Calculated properties

According to AM05, tetragonal Co₂Pd₂Mn (I4mm, #107) has a magnetization M of 1.50 μB/atom.
At the OFR2 level, orthorhombic Al₅N₃PAs (Imm2, #44) ((010)-plane biaxial strain: -1%) shows a calculated VBM–CBM gap of 0.00 eV.
At the r2SCAN level, rhombohedral LiFeSn₂O₆ (R3, #146) (parallel spins) shows a V/N of 11.1 A^3/atom.
Measurements on unstrained BaTiO3 (P4mm) find a highest zone-centre phonon of 515 cm⁻¹ (single crystal, Raman). According to PBEsol, tetragonal perovskite BaTiO₃ (+2.4% [110] uniaxial strain, lateral dimensions fixed) (remark: without LO-TO splitting) has a highest Γ-point phonon frequency of 511 cm⁻¹.
At the SCAN level, trigonal AlGaN₂ (P3m1, #156) (uniaxial [0001] strain of -1.2%) shows a V/N of 11.0 A^3/atom.
At the rev-vdW-DF2 level, Sn3Se2Te (P-3m1) (on the lattice of Ge3Se2Te) shows an incompressibility of 91 GPa.
At the r2SCAN level, TiIn2AlO6 (R3) (-1% biaxial strain in the (0001) plane) shows a density of states within about 0.2 eV of the Fermi energy of 0.443 states/eV per atom, a spin polarisation near the Fermi level of 95.09 %, a largest local spin magnetic moment μ_spin of 0.794 Bohr magnetons, a strain energy of 3.023 meV atom⁻¹ and an average in-plane stress (σxx + σyy)/2 (tensile > 0) of -4.075 GPa.
According to LDA, W2MoCo3 (Pmm2) (at 3 GPa) has a density of states within about 0.2 eV of the Fermi energy of 1.136 states/eV per atom.
Experiment gives C14H30Cl2N4O8 (P1) at ambient pressure a volume of 8.63 Å³/atom (293 K, diffraction). According to PET-MAD-S 1.6+D3(BJ) (machine-learned potential), triclinic C₁₄H₃₀Cl₂N₄O₈ (P1, #1) (external pressure of 2 GPa) has a V/N of 7.5 A^3/atom.
According to r2SCAN, tetragonal Pb₃ZrTi₂O₉ (P4/mmm, #123) (external pressure of 6 GPa) has an orientationally averaged effective hole mass (harmonic average) of 0.445 m0.
According to N12, LiCa2AgCl6 (R3) has a V/N of 24.1 A^3/atom.
At the PBEsol level, cubic Fe₂MnPd (Fm-3m, #225) (remark: doubtful) shows a V/N of 12.4 A^3/atom.
At the DD-r²SCANH level, C14H16Cl2N2O6 (P-1) (+2.4% biaxial strain in the (100) plane) shows a calculated minimum vertical band gap of 4.181 eV.
At the r²SCAN+rVV10 level, NbPt2Se4Te2 (Cm) (-1% uniaxial strain along [010]) shows a density of states within about 0.2 eV of the Fermi energy of 0.457 states/eV per atom, a strain energy of 0.711 meV atom⁻¹ and a tension-positive uniaxial stress of -0.970 GPa.
At the HSE06 level, rhombohedral Sc₂SbSe (R-3m, #166) (same cell size and shape as Sc₂SbTe) shows a density of states within about 0.2 eV of the Fermi energy of 0.439 states/eV per atom and an avg. Fermi velocity vF of 5.583 10⁵ m/s.
According to PBEsol+DMFT, orthorhombic NbW (Cmmm, #65) has a highest long-lived on-site d-electron moment in the paramagnetic (PM) phase of 0.074 Bohr magnetons, an instantaneous d-shell moment (maximum over sites) of 1.711 Bohr magnetons and a mass enhancement factor of 1.047.